Computed values

HSE06 run on Rb2MnCu2Te4, (110) film, about 8 Å thick (on the ordered crystal's own axes) finished: maximum atom-resolved spin moment = 3.963 μB
HISS run on In6Ga2Te3Se5 (P3m1), neutral In vacancy (site 3 of 6), 48-atom cell finished: maximum atom-resolved spin moment = 0.098 μB
HSE06 run on Cs2IrClBr5 (No. 107), (100) face, 11.0 Å film finished: maximum atom-resolved spin moment = 0.676 μB
PBEsol run on NiV2O6 (C2/c), (001) surface, 10.6 Å film finished: maximum atom-resolved spin moment = 1.482 μB
HSE06 run on TaCrB4 (No. 191), (11-20) face, 4.6 Å film (remark: doubtful: the result may owe much to the strain of another method's geometry) finished: maximum atom-resolved spin moment = 2.034 μB
LDA+U run on NaMn3O6 (No. 12), (010) face, 12.6 Å film finished: maximum atom-resolved spin moment = 3.909 μB
r2SCAN run on EuTiO3Cl (C2/m), (100) surface, 9.3 Å film finished: maximum atom-resolved spin moment = 6.049 μB
LDA run on W2SSe2Te (No. 156), V_W⁰ center (next to 3 Se and 3 Te), 24-atom cell finished: maximum atom-resolved spin moment = 0.011 μB
PBEsol run on KGdPdO3 (No. 12) finished: maximum atom-resolved spin moment = 6.837 μB
WC run on MnAgAl2 (P4/mmm), (110) surface, 9.8 Å film finished: maximum atom-resolved spin moment = 3.290 μB
r²SCAN+rVV10 run on W6PCl17 (No. 44), F_i⁰ center, 24-atom cell (remark: doubtful: the result may have an error that comes from the set-up or the analysis) finished: maximum atom-resolved spin moment = 0.656 μB
PBEsol run on Sr8AuAs5 (I-4), La substituting for Sr (site 2 of 2), 1 in 16 (remark: doubtful: the result may have an error that comes from the set-up or the analysis) finished: maximum atom-resolved spin moment = 0.086 μB
PBEsol run on Cu2FeSiSe4 (No. 42) finished: maximum atom-resolved spin moment = 3.029 μB
HSEsol run on MnFeS3 (P21/m) finished: maximum atom-resolved spin moment = 3.492 μB
r²SCAN+D3(BJ) run on Mg3VO4 (No. 65) finished: maximum atom-resolved spin moment = 2.312 μB
HSE06 run on double perovskite La2NiTiO6 finished: maximum atom-resolved spin moment = 1.737 μB [measured: ordered moment = 2.05 μB (for Ni, 1.5 K, neutron powder diffraction)]